First-principles data

chalcopyrite-type zinc germanium phosphide, biaxially strained by +1% in the (110) plane, cell otherwise fixed by PBEsol (remark: without LO-TO splitting) => highest optical phonon frequency at Γ 376 1/cm [measured: unstrained ZnGeP2 (I-42d): highest zone-centre phonon = 399 cm⁻¹ (optical phonon spectroscopy)]
HgTl2PbCl4 in C2/m, -3% biaxial strain in the (100) plane by GW (G0W0 from HSE06) => theoretical energy band gap 3.18 eV
ordered Rb0.5Cs0.5AgAuP in C2, No. 5 by TM => theoretical energy band gap 0.78 eV
YIn2ScN4 in Pm, No. 6 by PBEsol => V/N 15.6 Å3/atom
Ta2V2C3 in R3m, No. 160 by HSE06 => enthalpy of formation -0.61 eV per atom
MgAu2Al in P6_3/mmc, No. 194 by PET-OMat-S (machine-learned potential) => compression modulus 94 GPa
LuO3 in Cmcm, No. 63, (001) biaxial strain, ε = -1% by HSE06 => theoretical energy band gap 0.00 eV
Al3P2Sb in I-4m2, No. 119, (001) biaxial strain, ε = +2% by LDA => V/N 23.0 Å3/atom
Zn5Ag3Al4 in Cm, No. 8 by SevenNet-l3i5 (machine-learned potential) => Debye temperature from elastic wave velocities 197.5 K
RbNa2CuO2 in Pnnm by r2SCAN => electron band mass 0.83 m_0
Sr3PbSe4 in P4/mmm by PBEsol => enthalpy of formation -1.69 eV per atom
In2AlP2Sb in P3m1 by r2SCAN => density ρ 4.532 g/cm³, average distance from each atom to its closest neighbor 2.509 Å, length of lattice vector a 4.243 Å, c 10.35 Å, average Sb-site bond length (4 nearest neighbors) 2.677 Å
W2PtNi in Pmm2 by PBEsol (remark: without LO-TO splitting) => highest optical phonon frequency at Γ 219 1/cm
PbAl2SnO6 in Amm2 by OFR2 => enthalpy of formation -2.12 eV per atom
Ta2NbRu6Pt3 in C2/m, No. 12, under an applied pressure of 6 GPa by r2SCAN => density of states within about 0.4 eV of the Fermi energy 0.661 states/eV per atom
ordered Sc0.75Al0.25N in R-3m, No. 166 by PBEsol => V/N 10.4 Å3/atom